How well do first-principles methods describe tetragonal Sr2ZnMoO6?

Volume
- calculated, r2SCANh: 12.32 Å³/atom
- calculated, GGA-PBEsol: 12.31 Å³/atom
- calculated, HSE06 hybrid DFT: 12.38 Å³/atom
- calculated, r2SCAN meta-GGA: 12.41 Å³/atom
- calculated, r2SCAN+rVV10: 12.28 Å³/atom
- calculated, r2SCAN+D3(BJ): 12.28 Å³/atom
- calculated, SevenNet-0 (machine-learned potential): 12.94 Å³/atom
- calculated, GGA-PBE: 12.77 Å³/atom
- calculated, MACE-MPA-0 (machine-learned potential): 12.95 Å³/atom
- calculated, PET-OMAD-S (machine-learned potential): 12.27 Å³/atom
- experiment: 12.46 Å³/atom (diffraction)